Computed values

At the optB88-vdW level, Li2HgSiSe2Te2 in Fmm2 shows a calculated smallest direct gap of 0.502 eV.
At the vdW-DF-cx level, N (nitrogen) in Cmcm, No. 63 shows a calculated smallest direct gap of 6.635 eV. Measurements on N2 (Pa-3) find an optical gap of 8.5 eV (film, 6 K, VUV absorption).